Relaxed structures from a DFT study of Co on Si's site in GeSi (F-43m)

They can include metastable forms and reference structures, such as a clean host or a free molecule. Learned potentials proposed many of the starting structures, and made any amorphous part.

A periodic cell (CoGe27Si26, charge +1), relaxed in DD-RSH-CAM with forces of up to 0.11 eV/Å left:
54
Lattice="-8.3202 0 8.3202 0 8.3202 8.3202 -8.3202 8.3202 0" pbc="T T T"
Ge -5.543 2.775 2.776
Ge -8.311 5.536 2.796
Ge -2.8 5.582 2.783
Ge -0.094 2.857 2.882
Si -6.926 6.971 4.13
Si -4.161 4.165 4.159
Si -9.715 9.638 4.192
Ge -5.537 5.58 5.523
Ge -2.77 8.31 5.55
Ge -2.765 2.809 5.555
Ge -11.084 5.542 5.556
Ge -8.297 8.304 5.581
Ge -5.521 11.068 5.564
Ge -8.317 13.896 5.582
Si -6.945 4.17 6.91
Si -4.151 6.928 6.941
Si -12.45 9.638 6.922
Si -9.691 6.914 6.95
Si -6.924 9.711 6.952
Si -9.687 12.482 6.953
Ge -5.445 2.855 8.223
Ge -13.847 5.537 8.324
Ge -8.299 5.543 8.339
Ge -11.06 8.307 8.343
Ge -5.535 8.314 8.326
Ge -8.304 11.094 8.335
Ge -2.768 11.069 8.317
Ge -11.057 13.895 8.324
Ge -16.571 8.385 8.385
Si -9.726 4.169 9.691
Si -6.924 6.941 9.716
Si -12.512 6.972 9.706
Si -9.687 9.712 9.716
Si -4.161 9.711 9.715
Co -15.265 9.956 9.697
Si -12.449 12.477 9.748
Si -6.924 12.49 9.715
Si -9.661 15.279 9.739
Ge -13.947 8.409 11.018
Ge -8.313 8.314 11.105
Ge -2.787 8.31 11.091
Ge -11.076 11.067 11.12
Ge -13.868 13.864 11.094
Si -9.698 6.928 12.487
Si -12.497 9.666 12.462
Si -6.923 9.71 12.479
Si -15.217 12.48 12.516
Si -9.702 12.472 12.498
Si -12.476 15.236 12.481
Ge -5.547 8.306 13.851
Ge -8.321 11.07 13.87
Si -9.683 9.671 15.275
Si -12.462 12.471 15.258
Si -15.228 15.279 15.296

A periodic cell (CoGe27Si26, net moment 1 μB), relaxed in DD-RSH-CAM:
54
Lattice="-8.3202 0 8.3202 0 8.3202 8.3202 -8.3202 8.3202 0" pbc="T T T"
Ge -5.545 2.778 2.77
Ge -0.066 2.832 2.829
Ge -8.304 5.571 2.774
Si -6.894 6.954 4.15
Si -4.157 4.169 4.161
Si -9.706 9.67 4.168
Ge -5.558 5.549 5.543
Ge -11.089 11.091 5.546
Ge -8.298 8.302 5.555
Ge -5.529 11.077 5.555
Si -6.943 4.157 6.916
Si -9.698 6.928 6.938
Si -4.151 6.926 6.926
Si -12.47 9.672 6.929
Si -6.929 9.711 6.941
Si -9.701 12.485 6.935
Ge -5.49 2.831 8.25
Ge -8.311 5.536 8.323
Ge -13.865 5.572 8.33
Ge -11.083 8.303 8.337
Ge -5.54 8.306 8.315
Ge -8.312 11.098 8.326
Ge -2.783 11.082 8.308
Ge -11.085 13.871 8.33
Si -9.718 4.157 9.691
Si -6.93 6.933 9.707
Si -12.49 6.956 9.739
Co -15.257 9.739 9.701
Si -9.697 9.71 9.709
Si -4.167 9.709 9.704
Si -12.467 12.468 9.723
Si -6.929 12.501 9.707
Si -9.69 15.274 9.696
Ge -11.097 5.55 11.08
Ge -13.844 8.35 11.118
Ge -8.322 8.307 11.097
Ge -2.781 8.308 11.083
Ge -11.081 11.078 11.109
Ge -13.868 13.854 11.09
Si -9.711 6.925 12.485
Si -12.47 9.685 12.487
Si -6.931 9.71 12.47
Si -15.237 12.469 12.491
Si -9.693 12.494 12.468
Si -12.483 15.245 12.475
Ge -11.093 8.323 13.863
Ge -5.554 8.307 13.856
Ge -8.328 11.081 13.854
Ge -16.627 13.869 13.87
Ge -11.091 13.859 13.867
Si -9.723 9.7 15.234
Si -12.49 12.493 15.263
Si -15.265 15.271 15.264
Ge -8.361 8.341 16.591

A periodic cell (CoGe27Si26, charge -3, net moment 2 μB), relaxed in DD-RSH-CAM with forces of up to 0.19 eV/Å left:
54
Lattice="-8.3202 0 8.3202 0 8.3202 8.3202 -8.3202 8.3202 0" pbc="T T T"
Ge -8.32 5.569 2.774
Ge -11.079 8.313 2.771
Ge -5.532 8.307 2.783
Ge -8.308 11.072 2.766
Si -4.161 4.178 4.156
Si -6.889 6.95 4.159
Si -9.707 9.748 4.157
Ge -5.564 5.547 5.543
Ge -8.321 8.315 5.531
Ge -11.091 11.088 5.545
Ge -8.316 2.77 5.577
Ge -13.866 8.313 5.56
Si -6.879 4.156 6.947
Si -9.695 6.933 6.943
Si -4.154 6.948 6.924
Si -12.478 9.75 6.929
Si -6.929 9.722 6.92
Si -9.703 12.501 6.933
Ge -11.061 2.769 8.318
Ge -8.31 5.51 8.324
Ge -13.864 5.569 8.316
Ge -11.105 8.316 8.318
Ge -5.545 8.319 8.318
Ge -13.868 11.073 8.331
Ge -8.316 11.089 8.32
Ge -11.091 13.869 8.336
Ge -8.319 16.636 8.319
Si -12.476 6.947 9.747
Si -6.931 6.936 9.704
Co -15.24 9.677 9.716
Si -9.714 9.722 9.71
Si -4.148 9.723 9.701
Si -12.489 12.485 9.661
Si -6.934 12.506 9.704
Si -9.706 15.269 9.662
Si -9.691 4.157 9.754
Ge -11.092 5.547 11.074
Ge -8.316 8.318 11.093
Ge -11.119 11.091 11.093
Ge -5.551 11.09 11.087
Ge -13.87 13.836 11.089
Si -9.711 6.948 12.485
Si -12.487 9.675 12.471
Si -6.935 9.722 12.491
Si -15.299 12.482 12.468
Si -9.695 12.479 12.473
Si -12.485 15.255 12.473
Ge -13.864 11.092 13.838
Ge -11.092 8.344 13.866
Ge -16.621 13.868 13.867
Ge -11.089 13.853 13.866
Si -9.693 9.671 15.264
Si -12.484 12.481 15.261
Si -15.297 15.271 15.252

A periodic cell (CoGe27Si26, charge -1), relaxed in DD-RSH-CAM:
54
Lattice="-8.3202 0 8.3202 0 8.3202 8.3202 -8.3202 8.3202 0" pbc="T T T"
Ge -2.772 5.528 2.764
Ge -8.315 5.577 2.77
Si -9.637 9.704 4.096
Si -4.153 4.147 4.162
Si -6.882 6.938 4.157
Ge -5.549 5.528 5.545
Ge -11.091 5.553 5.546
Ge -8.296 8.313 5.533
Ge -11.092 11.061 5.546
Ge -8.315 13.851 5.546
Si -6.936 4.161 6.937
Si -4.152 6.921 6.925
Si -9.71 6.96 6.928
Si -6.923 9.717 6.929
Si -9.71 12.467 6.929
Si -12.543 9.702 6.998
Ge -8.324 0.064 8.299
Ge -13.868 5.577 8.321
Ge -8.329 5.557 8.308
Ge -11.107 8.315 8.342
Ge -5.538 8.312 8.313
Ge -8.312 11.092 8.325
Ge -11.09 13.851 8.325
Ge -5.65 2.793 8.416
Si -9.693 4.157 9.701
Si -6.931 6.937 9.706
Co -15.246 9.636 9.71
Si -9.71 9.717 9.714
Si -4.153 9.716 9.697
Si -12.489 12.48 9.715
Si -6.931 12.502 9.705
Si -9.694 15.266 9.657
Si -12.486 6.942 9.755
Ge -8.21 2.794 10.997
Ge -8.326 8.312 11.098
Ge -2.752 8.318 11.07
Ge -13.854 8.369 11.116
Ge -11.102 11.091 11.109
Ge -5.551 11.091 11.086
Ge -13.85 13.884 11.107
Si -9.714 6.92 12.484
Si -12.464 9.678 12.496
Si -6.94 9.716 12.482
Si -15.243 12.485 12.475
Si -9.697 12.495 12.473
Si -12.469 15.285 12.486
Ge -11.094 8.32 13.863
Ge -5.566 8.315 13.881
Ge -13.848 11.092 13.858
Ge -8.334 11.089 13.875
Si -9.722 9.676 15.232
Si -12.482 12.495 15.261
Si -15.3 15.261 15.256
Ge -11.078 11.088 16.624

A periodic cell (CoGe27Si26, charge -1, net moment 2 μB), relaxed in DD-RSH-CAM:
54
Lattice="-8.3202 0 8.3202 0 8.3202 8.3202 -8.3202 8.3202 0" pbc="T T T"
Ge -8.326 5.554 2.781
Si -6.896 6.938 4.144
Si -9.676 9.703 4.135
Si -4.154 4.159 4.162
Ge -11.09 5.546 5.547
Ge -5.558 5.55 5.532
Ge -8.302 8.308 5.535
Ge -11.092 11.068 5.545
Si -6.924 4.174 6.918
Si -9.699 6.942 6.937
Si -4.146 6.925 6.919
Si -6.928 9.712 6.929
Si -9.71 12.478 6.928
Si -12.503 9.702 6.959
Ge -5.528 2.855 8.304
Ge -8.316 5.543 8.321
Ge -13.856 5.554 8.311
Ge -16.627 8.322 8.325
Ge -11.102 8.308 8.334
Ge -5.535 8.312 8.311
Ge -8.316 11.093 8.322
Ge -11.079 13.871 8.331
Si -9.716 4.173 9.714
Si -12.493 6.939 9.74
Si -6.93 6.942 9.707
Co -15.254 9.737 9.703
Si -9.709 9.712 9.709
Si -4.153 9.711 9.704
Si -12.464 12.494 9.702
Si -6.931 12.499 9.705
Si -9.69 15.257 9.672
Ge -8.329 2.854 11.111
Ge -11.105 5.551 11.078
Ge -13.877 8.324 11.084
Ge -8.327 8.312 11.101
Ge -11.107 11.08 11.103
Ge -5.547 11.093 11.089
Ge -13.863 13.867 11.095
Ge -11.077 16.631 11.079
Si -9.718 6.925 12.491
Si -12.489 9.661 12.469
Si -6.933 9.711 12.482
Si -15.256 12.496 12.495
Si -9.704 12.469 12.483
Si -12.48 15.266 12.477
Ge -11.093 8.339 13.864
Ge -13.855 11.08 13.851
Ge -8.324 11.077 13.884
Ge -16.626 13.87 13.878
Ge -13.879 16.63 13.879
Si -9.694 9.659 15.261
Si -12.474 12.469 15.253
Si -15.286 15.255 15.265
Ge -11.071 11.077 16.633

A periodic cell (CoGe27Si26, charge -2, net moment 1 μB), relaxed in DD-RSH-CAM:
54
Lattice="-8.3202 0 8.3202 0 8.3202 8.3202 -8.3202 8.3202 0" pbc="T T T"
Ge -8.326 5.573 2.775
Ge -11.069 8.321 2.763
Ge -5.544 8.326 2.786
Si -9.654 9.739 4.109
Si -4.158 4.167 4.165
Si -6.887 6.941 4.157
Ge -11.093 5.545 5.549
Ge -5.562 5.544 5.548
Ge -8.312 8.319 5.526
Ge -11.097 11.067 5.546
Ge -8.327 2.773 5.582
Ge -13.881 8.319 5.572
Si -4.153 6.943 6.921
Si -9.711 6.958 6.934
Si -6.931 9.721 6.921
Si -9.716 12.485 6.928
Si -6.911 4.166 6.953
Si -12.536 9.738 6.987
Ge -8.303 0.032 8.333
Ge -11.061 2.773 8.316
Ge -8.33 5.548 8.314
Ge -13.869 5.572 8.319
Ge -11.119 8.321 8.333
Ge -5.545 8.326 8.318
Ge -8.322 11.095 8.323
Ge -11.096 13.866 8.332
Ge -5.644 2.783 8.414
Si -9.688 4.164 9.733
Si -6.936 6.941 9.708
Co -15.235 9.603 9.727
Si -9.723 9.722 9.713
Si -4.147 9.721 9.703
Si -12.502 12.489 9.686
Si -6.936 12.5 9.708
Si -9.7 15.269 9.653
Si -12.489 6.943 9.758
Ge -8.224 2.783 11.002
Ge -11.095 5.543 11.081
Ge -8.326 8.326 11.099
Ge -11.125 11.097 11.101
Ge -5.55 11.094 11.092
Ge -13.859 13.875 11.106
Si -9.723 6.943 12.491
Si -12.496 9.67 12.47
Si -6.94 9.722 12.496
Si -15.278 12.491 12.465
Si -9.701 12.479 12.478
Si -12.475 15.281 12.487
Ge -13.864 11.098 13.84
Ge -11.096 8.361 13.868
Ge -16.632 13.866 13.868
Si -9.691 9.662 15.272
Si -12.485 12.479 15.263
Si -15.31 15.266 15.262

A periodic cell (CoGe27Si26, charge -2, net moment 3 μB), relaxed in DD-RSH-CAM:
54
Lattice="-8.3202 0 8.3202 0 8.3202 8.3202 -8.3202 8.3202 0" pbc="T T T"
Ge -8.309 8.32 0.015
Ge -5.547 2.779 2.775
Ge -8.328 5.567 2.782
Ge -11.081 8.316 2.78
Ge -5.559 8.323 2.764
Ge -8.328 11.089 2.786
Si -4.157 4.183 4.166
Si -6.899 6.954 4.154
Si -9.707 9.748 4.161
Ge -5.574 5.557 5.544
Ge -8.326 8.316 5.534
Ge -11.095 11.079 5.548
Ge -8.32 2.771 5.581
Ge -13.865 8.317 5.563
Si -6.889 4.159 6.944
Si -9.695 6.929 6.947
Si -4.152 6.94 6.923
Si -12.482 9.748 6.936
Si -6.936 9.719 6.923
Si -9.714 12.505 6.929
Ge -11.064 2.772 8.323
Ge -8.312 5.517 8.331
Ge -13.862 5.566 8.316
Ge -11.108 8.316 8.317
Ge -5.545 8.324 8.317
Ge -13.856 11.09 8.315
Ge -8.324 11.101 8.32
Ge -11.092 13.878 8.347
Si -6.935 6.94 9.709
Si -12.49 6.953 9.744
Co -15.254 9.733 9.709
Si -9.721 9.719 9.708
Si -4.149 9.718 9.708
Si -12.488 12.483 9.668
Si -6.936 12.505 9.709
Si -9.701 15.272 9.675
Si -9.7 4.159 9.754
Ge -11.099 5.558 11.07
Ge -8.327 8.323 11.099
Ge -11.122 11.095 11.098
Ge -13.876 13.841 11.089
Si -9.719 6.94 12.493
Si -12.497 9.669 12.467
Si -6.936 9.718 12.494
Si -15.296 12.481 12.476
Si -9.7 12.471 12.48
Si -12.492 15.252 12.473
Ge -13.867 11.094 13.842
Ge -11.096 8.352 13.868
Ge -16.616 13.878 13.872
Ge -11.094 13.859 13.87
Si -9.693 9.665 15.272
Si -12.484 12.472 15.263
Si -15.289 15.273 15.264

A periodic cell (CoGe27Si26, charge +1), relaxed in r2SCAN:
54
Lattice="-8.3202 0 8.3202 0 8.3202 8.3202 -8.3202 8.3202 0" pbc="T T T"
Ge -5.536 5.537 0.007
Ge -5.543 2.768 2.776
Ge -8.312 5.538 2.785
Ge -8.305 11.068 2.781
Si -6.948 6.959 4.143
Si -4.167 4.172 4.152
Si -9.714 9.674 4.184
Ge -5.54 0.003 5.537
Ge -5.529 5.577 5.54
Ge -8.315 2.769 5.559
Ge -2.766 2.824 5.553
Ge -11.083 5.541 5.556
Ge -8.309 8.321 5.571
Ge -2.767 8.319 5.553
Ge -5.532 11.086 5.556
Si -6.935 4.163 6.936
Si -9.698 6.923 6.939
Si -4.157 6.949 6.944
Si -12.455 9.674 6.927
Si -6.92 9.714 6.946
Si -9.684 12.489 6.957
Ge -11.083 2.77 8.323
Ge -8.308 5.551 8.331
Ge -2.754 5.573 8.315
Ge -11.066 8.321 8.331
Ge -5.54 8.325 8.334
Ge -13.863 11.067 8.331
Ge -8.305 11.092 8.335
Ge -16.548 8.397 8.408
Si -9.701 4.161 9.701
Si -6.925 6.938 9.713
Si -12.496 6.96 9.688
Si -9.694 9.715 9.721
Si -4.152 9.716 9.709
Co -15.254 9.813 9.707
Si -12.467 12.477 9.735
Si -6.923 12.481 9.717
Si -9.679 15.275 9.745
Ge -13.954 8.41 11.008
Ge -11.099 5.577 11.112
Ge -8.306 8.324 11.098
Ge -2.785 8.32 11.102
Ge -11.083 11.086 11.11
Ge -13.864 13.872 11.097
Si -9.694 6.949 12.485
Si -12.494 9.696 12.466
Si -6.931 9.716 12.487
Si -15.228 12.48 12.496
Si -9.701 12.477 12.496
Si -12.471 15.24 12.493
Ge -8.325 5.573 13.887
Si -9.682 9.698 15.279
Si -12.466 12.478 15.257
Si -15.217 15.273 15.28

A periodic cell (CoGe27Si26, charge -1, net moment 2 μB), relaxed in HSE06 with forces of up to 0.11 eV/Å left:
54
Lattice="-8.3202 0 8.3202 0 8.3202 8.3202 -8.3202 8.3202 0" pbc="T T T"
Ge -2.787 5.543 2.759
Ge -8.325 5.554 2.775
Si -6.898 6.939 4.142
Si -9.664 9.694 4.125
Si -4.158 4.16 4.163
Ge -5.559 5.543 5.535
Ge -8.301 8.303 5.535
Ge -11.102 11.069 5.545
Ge -5.539 11.072 5.536
Ge -8.319 13.866 5.559
Si -6.941 4.168 6.924
Si -9.709 6.943 6.927
Si -4.156 6.924 6.922
Si -6.934 9.707 6.935
Si -9.713 12.469 6.929
Si -12.526 9.681 6.971
Ge -5.58 2.827 8.344
Ge -8.328 5.549 8.313
Ge -13.861 5.55 8.312
Ge -11.107 8.298 8.335
Ge -5.54 8.31 8.317
Ge -8.32 11.089 8.327
Ge -11.083 13.866 8.322
Ge -16.591 8.349 8.351
Si -9.707 4.166 9.707
Si -12.503 6.94 9.741
Si -6.936 6.934 9.707
Co -15.265 9.734 9.705
Si -9.714 9.703 9.708
Si -4.156 9.711 9.706
Si -12.477 12.491 9.706
Si -6.932 12.492 9.707
Si -9.692 15.257 9.669
Ge -8.274 2.832 11.068
Ge -8.331 8.306 11.1
Ge -13.913 8.357 11.053
Ge -11.115 11.071 11.099
Ge -5.547 11.092 11.092
Ge -13.865 13.867 11.1
Ge -11.076 16.63 11.075
Si -9.724 6.922 12.489
Si -12.5 9.651 12.467
Si -6.935 9.706 12.477
Si -15.254 12.494 12.498
Si -9.709 12.467 12.472
Si -12.467 15.257 12.476
Ge -11.095 8.333 13.867
Ge -8.331 11.073 13.874
Ge -11.091 13.853 13.866
Ge -13.881 16.616 13.864
Si -9.689 9.65 15.266
Si -12.477 12.464 15.255
Si -15.287 15.254 15.262
Ge -11.073 11.072 16.632

A periodic cell (CoGe27Si26, charge +1), relaxed in DD-RSH-CAM:
54
Lattice="-8.3202 0 8.3202 0 8.3202 8.3202 -8.3202 8.3202 0" pbc="T T T"
Ge -2.765 2.77 0.006
Ge -5.539 5.534 0.012
Ge -2.777 0.005 2.779
Ge -5.537 2.773 2.778
Ge -8.313 5.535 2.777
Ge -5.483 8.27 2.846
Ge -0.05 2.842 2.858
Si -4.16 4.179 4.157
Si -6.963 6.941 4.169
Si -9.715 9.692 4.185
Ge -5.534 0.005 5.536
Ge -8.308 2.774 5.545
Ge -5.536 5.573 5.539
Ge -2.767 2.805 5.554
Ge -11.084 5.544 5.555
Ge -8.316 8.326 5.573
Ge -5.539 11.092 5.566
Si -6.94 4.185 6.918
Si -9.705 6.936 6.944
Si -4.152 6.951 6.935
Si -12.456 9.692 6.926
Si -6.925 9.714 6.95
Si -9.691 12.496 6.951
Ge -5.48 2.842 8.253
Ge -8.306 5.56 8.326
Ge -2.77 5.561 8.321
Ge -11.075 8.324 8.332
Ge -5.538 8.322 8.329
Ge -0.046 8.269 8.264
Ge -8.313 11.094 8.332
Si -9.703 4.175 9.695
Si -12.474 6.937 9.694
Si -6.925 6.944 9.714
Co -15.248 9.746 9.712
Si -9.697 9.713 9.72
Si -4.153 9.715 9.709
Si -12.466 12.494 9.736
Si -6.925 12.479 9.716
Si -9.699 15.257 9.737
Ge -11.081 5.561 11.104
Ge -5.542 5.561 11.103
Ge -8.311 8.321 11.101
Ge -11.084 11.089 11.104
Si -9.699 6.95 12.493
Si -12.468 9.719 12.502
Si -6.926 9.715 12.48
Si -15.225 12.503 12.51
Si -9.702 12.483 12.488
Si -12.464 15.255 12.488
Ge -11.083 8.333 13.875
Ge -16.635 13.889 13.886
Si -9.701 9.722 15.251
Si -12.467 12.485 15.263
Si -15.208 15.258 15.259

A periodic cell (CoGe27Si26, charge +1, net moment 2 μB), relaxed in DD-RSH-CAM:
54
Lattice="-8.3202 0 8.3202 0 8.3202 8.3202 -8.3202 8.3202 0" pbc="T T T"
Ge -2.771 2.771 0
Ge -5.541 2.777 2.777
Ge -8.299 5.563 2.785
Ge -0.09 2.881 2.869
Si -4.155 4.153 4.163
Si -6.898 6.951 4.153
Si -9.701 9.659 4.178
Ge -5.537 5.572 5.536
Ge -2.764 2.79 5.556
Ge -11.084 5.546 5.556
Ge -8.296 8.311 5.567
Ge -5.525 11.085 5.565
Si -6.938 4.173 6.913
Si -9.698 6.924 6.942
Si -4.152 6.929 6.941
Si -12.463 9.659 6.937
Si -6.924 9.708 6.946
Si -9.692 12.473 6.949
Ge -5.455 2.88 8.226
Ge -13.857 5.563 8.34
Ge -8.308 5.555 8.331
Ge -11.074 8.313 8.344
Ge -5.537 8.325 8.328
Ge -8.307 11.097 8.334
Ge -11.067 13.893 8.326
Si -9.723 4.172 9.7
Si -6.925 6.934 9.715
Si -12.489 6.954 9.738
Si -9.695 9.708 9.717
Si -4.155 9.708 9.712
Co -15.25 9.767 9.709
Si -12.454 12.48 9.735
Si -6.925 12.483 9.715
Si -9.681 15.269 9.716
Ge -11.105 5.575 11.104
Ge -8.312 8.325 11.102
Ge -2.779 8.318 11.094
Ge -13.85 8.363 11.116
Ge -11.078 11.085 11.116
Ge -13.862 13.875 11.099
Si -9.697 6.929 12.489
Si -12.466 9.678 12.495
Si -6.926 9.708 12.483
Si -15.226 12.481 12.51
Si -9.695 12.487 12.483
Si -12.471 15.242 12.489
Ge -11.088 8.326 13.872
Ge -5.546 8.318 13.86
Ge -8.319 11.091 13.865
Ge -16.633 13.891 13.892
Si -9.716 9.693 15.242
Si -12.475 12.487 15.267
Si -15.247 15.267 15.277
Ge -8.348 8.349 16.606

A periodic cell (CoGe27Si26, charge -2, atomic moments summing to 2.3 μB), relaxed in r2SCAN:
54
Lattice="-8.3202 0 8.3202 0 8.3202 8.3202 -8.3202 8.3202 0" pbc="T T T"
Ge -5.542 2.778 2.776
Ge -8.322 5.561 2.779
Ge -11.081 8.311 2.777
Si -6.897 6.963 4.136
Si -4.156 4.182 4.162
Si -9.696 9.729 4.152
Ge -2.77 2.771 5.543
Ge -5.567 5.558 5.536
Ge -8.319 8.309 5.534
Ge -8.314 2.762 5.571
Ge -13.86 8.312 5.559
Si -6.894 4.149 6.946
Si -9.697 6.923 6.939
Si -4.146 6.934 6.918
Si -12.482 9.732 6.939
Si -6.934 9.71 6.925
Si -9.708 12.498 6.929
Ge -11.068 2.763 8.322
Ge -8.311 5.521 8.326
Ge -13.858 5.561 8.315
Ge -11.102 8.31 8.317
Ge -5.54 8.314 8.312
Ge -8.321 11.098 8.316
Ge -11.082 13.878 8.337
Ge -16.56 8.386 8.396
Ge -13.902 11.047 8.358
Si -9.691 4.149 9.741
Si -6.93 6.934 9.709
Si -12.5 6.963 9.738
Si -9.711 9.71 9.704
Si -4.152 9.708 9.709
Co -15.255 9.763 9.701
Si -12.488 12.471 9.672
Si -6.93 12.495 9.706
Si -9.685 15.28 9.677
Ge -13.946 8.393 11.011
Ge -11.101 5.558 11.07
Ge -8.327 8.314 11.101
Ge -16.598 11.047 11.054
Ge -11.113 11.085 11.093
Ge -13.868 13.841 11.09
Si -9.719 6.931 12.493
Si -12.506 9.66 12.45
Si -6.928 9.708 12.486
Si -15.285 12.47 12.468
Si -9.698 12.465 12.478
Si -12.481 15.243 12.478
Ge -13.864 11.085 13.842
Ge -11.092 8.351 13.865
Ge -11.088 13.849 13.867
Ge -16.618 13.876 13.875
Si -9.677 9.66 15.281
Si -12.479 12.465 15.257
Si -15.281 15.279 15.273
